Calculated properties

At the DFT (r2SCAN) level, Cr2MoNbC2 [P4mm] shows a volume of 11.2 Å³/atom. According to PET-OMAD-S+D3(BJ) (machine-learned potential), BiLaBa2O6 [C2/m] (-3% axial strain in the [010] direction) has an energy relative to the unstrained cell of 5.576 meV/atom and a uniaxial stress, positive in tension of -3.628 GPa. According to DFT-PBEsol, ordered K2S0.5Te0.5 [R-3m] has an elastic constant C33 of 27.51 GPa, an elastic constant C44 of 8.96 GPa, a Poisson's ratio (Hill average) of 0.301, a longitudinal speed of sound in a polycrystal of 3.438 km/s, a transverse speed of sound in a polycrystal of 1.835 km/s and an elastic Debye temperature of 180.8 K. According to evGW0@r²SCAN, MgCd2ZnO4 [Imma] has a calculated band gap of 1.90 eV. At the DFT (r2SCAN) level, Co4Ca2B4ON [Cmmm] (-2.4% axial strain in the [100] direction) shows a density of states within about 0.4 eV of the Fermi level of 0.480 states/eV per atom, an energy relative to the unstrained cell of 6.329 meV/atom and a uniaxial stress, positive in tension of -8.604 GPa. According to hybrid DFT (HSE06), La2AsBi [R-3m] has a calculated band gap of 0.00 eV. At the DFT-PBEsol level, LiAt [F-43m] (remark: without LO-TO splitting) shows a top optical phonon of 259 cm-1. According to DFT (r2SCAN), BaAgGe [P-6m2] (remark: doubtful: two programs disagree under PBEsol) has a phonon-limited resistivity at 300 K of 54.7 μΩ cm. At the PET-OMat-S (machine-learned potential) level, GaIr2Hf [I4/mmm] (remark: without LO-TO splitting) shows a top optical phonon of 190 cm-1. According to DFT (r2SCAN), Zn2Pb2S3Te [Pm] (remark: without LO-TO splitting) has a top optical phonon of 331 cm-1. At the DFT-PBEsol level, MgHgZnCdTe4 [Cm] shows a lowest optical phonon at the zone centre (negative if imaginary) of 23.96 cm⁻¹. According to DFT (r2SCAN), hcp Hf [P6_3/mmc] (remark: without LO-TO splitting) has a top optical phonon of 94 cm-1. In experiments on AlAs (zinc blende, F-43m), the highest zone-centre phonon is 363 cm⁻¹ (Raman). According to DFT (r2SCAN), wurtzite AlAs [P6_3mc] (remark: without LO-TO splitting) has a top optical phonon of 365 cm-1. At the DFT (r2SCAN) level, Cu5Au3 [Cmmm] shows a density of states within about 0.4 eV of the Fermi level of 0.276 states/eV per atom. At the PBEsol0 level, B2AsN [P-4m2] shows a calculated band gap of 1.25 eV. According to HISS, InTiAg2O4 [C2/m] (at the lattice parameters of Ag2CrInO4) (remark: doubtful) has a calculated band gap of 1.75 eV.